DFT results

Crystal & Symmetry & System & measured & Method & Remark & Result \\
\hline
GeBi2Te4 & R3m & sheet, 1 layer & bulk GeBi2Te4 (alloy, R-3m): band gap 0.18 eV (10 K, photon-energy-dependent ARPES) & DFT-HSE06 & - & theoretical lowest direct bandgap 0.841 eV \\
NiWO4 & P2/c & - & ordered moment 2.25 μB (for Ni, by neutron diffraction, on a single crystal) & DFT-HSE06 & - & largest on-site spin moment 1.710 μB \\
V$_{2}$Nb$_{4}$C$_{3}$ & C2/m & - & - & MACE-MPA-0 (machine-learned potential) & - & E$_{f}$ -0.46 eV per atom \\
Zn$_{3}$SiGe$_{2}$N$_{6}$ & C2/m & Vac$_{\mathrm{Zn}}^{0}$ defect (site 2 of 2), periodic cell with 36 atoms & - & DFT-r2SCAN & - & average nearest-neighbor outward relaxation at the defect site 0.075 Å; largest atomic shift in the host crystal 0.112 Å \\
AlGaSbAs & I2$_{1}$2$_{1}$2$_{1}$ & - & - & PBEsol+D3 & - & reciprocal of the direction-averaged inverse hole effective mass 0.096 m₀ \\
tantalum(IV) oxide (TaO$_{2}$) & I4$_{1}$/amd & - & - & rev-vdW-DF2 & - & D(E) averaged from about 0.2 eV below to about 0.2 eV above E$_{F}$ 0.225 states/eV per atom \\
Bi2InSbS2Te4 & - & Pb substituting for Bi (site 2 of 2) in a sheet, 1 in 4 & - & DFT-r2SCAN & - & unit cell dimension a 4.168 Å; unit-cell parameter b 7.392 Å; z$_{max}$ − z$_{min}$ of the atomic positions 6.900 Å; average distance from the dopant site to its 6 nearest neighbors 3.113 Å; areal strain based on area per atom -0.754 % \\
CoCdC$_{2}$O$_{6}$ & R-3 & - & - & LDA+U & - & largest on-site spin moment 2.636 μB \\
vacancy-ordered double perovskite Cs2SnBr6 & Fm-3m & - & - & MACE-MPA-0 (machine-learned potential) & - & mean atomic volume 39.5 Å³/atom \\
CoNiSe4 & P2/m & (110) surface, 5.8 Å film & - & DFT-PBEsol & - & theoretical band gap E$_{g}$ 0.00 eV \\
Sn$_{5}$HfC$_{6}$ & P31m & - & - & DFT-PBE & - & reciprocal of the direction-averaged inverse hole effective mass 0.408 m₀ \\
PtZrGe & F-43m & (1 1 0) facet, d$_{slab}$ = 4.3 Å & - & WC & - & E$_{vac}$ − E$_{CBM}$ 3.68 eV \\
Cu$_{3}$InO$_{2}$ & R-3m & (0001) facet, d$_{slab}$ = 13.1 Å & - & PBE+U+D3(BJ) & doubtful: it includes the strain energy of another functional's geometry & surface energy 0.40 J/m² \\
ZnSn$_{5}$O$_{6}$ & Pm & isolated sheet, 1-layer-thick film & - & r²SCAN+D3(BJ) & - & cleaving energy 0.42 J/m² \\
Ga2PAs & P3m1 & (11-20) surface, 5.9 Å film & - & DFT-PBEsol & - & ionization potential 5.48 eV \\
M'-yttrium orthotantalate & - & - & volume 12.25 Å³/atom (diffraction) & MACE-MPA-0 (machine-learned potential) & - & mean atomic volume 12.7 Å³/atom \\